Calculated properties

formula, space group, functional, remark, result, experiment
PbHfO3, Amm2, DFT-HSE06, -, calculated least direct gap 3.99 eV; density 10.02 g/cm³, "PbHfO3 (perovskite, Pbam): band gap 3.4 eV (optical measurement)"
ScPd5H2, Cmmm, DFT-r2SCAN, -, phonon-limited resistivity at 300 K along the best direction in r2SCAN 19.30 μΩ cm; ratio of the highest to the lowest resistivity by direction in r2SCAN 1.96; phonon-limited resistivity at 77 K by Ziman's formula in r2SCAN 2.32 μΩ cm; rise of the phonon-limited resistivity with temperature at 300 K 0.434 % per K; Drude lifetime of the electrons at 300 K in r2SCAN 12.3 fs; plasma energy in r2SCAN 4.01 eV, -
NbS2, P-3m1, DFT-r2SCAN, -, density 4.27 g/cm³; energy above competing phases 12 meV/atom; cohesive energy 5.31 eV/atom; states at Fermi level 0.39 per eV per atom, "NbS2 (phase not stated): density 4.4 g/cm³, cohesive energy 5.68 eV per atom"
Sr3Nd2Al2O9, I4/mmm, r2SCAN+rVV10, 4f moments left out, magnetic moment 0.00 μB/atom, -